{"formula": "AuGaPAs", "sg": "Pmm2", "xc": "PET-OMat-S (machine-learned potential)", "bulk modulus B [GPa]": 68}
{"formula": "manganese monoselenide", "sg": "P4/nmm", "case": "keeping the FeSe lattice", "xc": "DFT (LDA)", "net magnetization [μB per atom]": 0.62}
{"formula": "AgInS2", "sg": "I-42d", "case": "on the lattice of AgInSe2", "xc": "DFT (PBE)", "lowest zone-center optical phonon frequency (negative if imaginary) [cm⁻¹]": 32.06}
{"formula": "MgZnHf2O6", "sg": "R3", "xc": "DFT (PBEsol)", "remark": "doubtful", "hole effective mass (harmonic mean over directions) [m0]": 2.138}
{"formula": "Sn2CO2", "case": "sheet, +3% biaxial strain in its plane", "xc": "DFT (PBEsol)", "CBM depth below vacuum [eV]": 6.16}
{"formula": "SiSn", "sg": "Cm", "case": "+0.75% equibiaxial strain in (001)", "xc": "DFT (LDA)", "DOS near EF (about ±0.2 eV) [states/eV per atom]": 0.058}
{"formula": "InGa2N3", "sg": "Cm", "case": "+1% equibiaxial strain in (100)", "xc": "DFT (PBE)", "effective mass of electrons [m0]": 0.08}
{"formula": "NaLiSe2", "sg": "P63/mmc", "xc": "DFT (PBEsol)", "V/N [Å³/atom]": 21.6}
{"formula": "BaSrHf2O6", "sg": "P4/mmm", "case": "+0.8% equibiaxial strain in (110)", "xc": "RPBE", "elastic strain energy [meV/atom]": 1.261, "average in-plane stress (σxx + σyy)/2 (tensile > 0) [GPa]": 2.239}
{"formula": "Ti3AlC", "sg": "Pm-3m", "xc": "r2SCAN+SOC", "DOS near EF (about ±0.2 eV) [states/eV per atom]": 0.576}
{"formula": "InSbSeTe2", "case": "ultrathin sheet, keeping the BiSbSeTe2 lattice", "xc": "WC", "remark": "doubtful", "CBM depth below vacuum [eV]": 4.93}
{"formula": "SbNiO2F2", "sg": "C2/c", "xc": "DFT (r2SCAN)", "maximum spin magnetic moment on a single atom [μ_B]": 1.750}
{"formula": "Sn5Ge7", "sg": "C2", "xc": "hybrid DFT (HSE06)", "theoretical minimum direct energy gap [eV]": 0.594}
{"formula": "Cs3Cl2Br", "sg": "Immm", "case": "-3.6% strain along the [100] axis, no transverse cell relaxation", "xc": "DFT (r2SCAN)", "effective mass of electrons [m0]": 0.39}
{"formula": "HgAs2O6", "sg": "P-31m", "expt.": "volume 11.28 Å³/atom (293 K, diffraction)", "xc": "DFT (PBE)", "V/N [Å³/atom]": 12.1}
{"formula": "Cs2Ag2Br5I", "sg": "Fmm2", "xc": "DFT (PBE)", "V/N [Å³/atom]": 36.8}
{"formula": "monoclinic HfO2", "sg": "P21/c", "case": "-0.75% biaxial strain in the (001) plane", "expt.": "unstrained HfO2 (P21/c): volume 11.53 Å³/atom (diffraction)", "xc": "DFT (PBEsol)", "V/N [Å³/atom]": 11.2}
{"formula": "wurtzite gallium(III) antimonide", "case": "keeping the AlSb lattice", "expt.": "unstrained GaSb (F-43m): bulk modulus 57 GPa", "xc": "AM05", "bulk modulus B [GPa]": 47}
{"formula": "SnSSe", "case": "ultrathin sheet, +0.75% in-plane uniaxial strain perpendicular to the shortest lattice vector", "xc": "MS2", "hole effective mass (harmonic mean over directions) [m0]": 0.401}
{"formula": "Ga3PSb2", "sg": "P3m1", "case": "pressurized to 3 GPa", "xc": "PBEsol0", "remark": "doubtful: the step to a band edge, which was taken from another method's bands, may not hold here", "theoretical band gap [eV]": 0.27}
{"formula": "MgZnO2", "sg": "R-3m", "expt.": "Mg0.5Zn0.5O (alloy): band gap 4.5 eV (film, metastable solid solution)", "xc": "PBE0@PBE", "theoretical band gap [eV]": 4.88}
{"formula": "LiFeBO3", "sg": "Cc", "expt.": "LiFeBO3 (P21/c): volume 9.70 Å³/atom (293 K, diffraction)", "xc": "PBE+U", "V/N [Å³/atom]": 10.1}
{"formula": "Mg5Co9P7", "sg": "P-6", "xc": "PET-OMat-S (machine-learned potential)", "V/N [Å³/atom]": 12.6}
{"formula": "SnGeSb4Se8", "case": "ultrathin sheet", "xc": "DFT (PBEsol)", "average nearest-neighbor distance ⟨dNN⟩ [Å]": 2.788, "thickness between the outermost atoms [Å]": 10.20, "lattice parameter a [Å]": 4.008, "cell parameter along the b axis [Å]": 6.968, "average first-shell bond length around the Se site [Å]": 2.875}
{"formula": "cubic SrSnO3", "sg": "Pm-3m", "case": "at 5 GPa", "expt.": "SrSnO3 (orthorhombic, Pnma) at ambient pressure: optical gap 3.88 eV (powder, UV-Vis reflectance)", "xc": "GW (G0W0 from PBE)", "theoretical band gap [eV]": 3.07}
{"formula": "half-Heusler TaFeSb", "xc": "PBE+U", "static k value": 37.3}
{"formula": "NaBaZrBiO6", "sg": "F-43m", "case": "-2.4% equibiaxial strain in (001)", "xc": "HSE06@PBE", "theoretical band gap [eV]": 3.22}
{"formula": "vacancy-ordered double perovskite cesium hexachloroplatinate(IV)", "sg": "Fm-3m", "case": "uniaxially strained by -0.5% along [111]", "xc": "WC", "hole effective mass (harmonic mean over directions) [m0]": 3.328}
{"formula": "Pd2Si", "sg": "I4/mmm", "xc": "MACE-MPA-0 (machine-learned potential)", "remark": "doubtful", "shear modulus (VRH average) [GPa]": 44.53, "modulus of elasticity (Hill average) [GPa]": 120.6, "second-order elastic constant C11 [GPa]": 203.8, "second-order elastic constant C12 [GPa]": 104.1, "second-order elastic constant C44 [GPa]": 41.29, "ν_VRH": 0.354}
{"formula": "molybdenum monoarsenide", "sg": "P63/mmc", "xc": "DFT (r2SCAN)", "V/N [Å³/atom]": 16.2}
{"formula": "aluminium antimonide", "sg": "Cmcm", "expt.": "AlSb (F-43m): density 4218 kg/m³ (298 K)", "xc": "DFT (PBEsol)", "mass density [g/cc]": 5.480, "average nearest-neighbor distance ⟨dNN⟩ [Å]": 2.818, "lattice parameter a [Å]": 5.634, "cell parameter along the b axis [Å]": 5.901, "lattice parameter c [Å]": 16.27, "Al-site bond length averaged over the 8 nearest neighbours [Å]": 2.989}
{"formula": "fcc elemental rhodium", "expt.": "a = 3.805 Å (fcc), density 12.41 g/cm³ (wrought metal)", "xc": "DFT (PBEsol)", "lattice parameter a [Å]": 3.792, "mass density [g/cc]": 12.54, "average nearest-neighbor distance ⟨dNN⟩ [Å]": 2.681}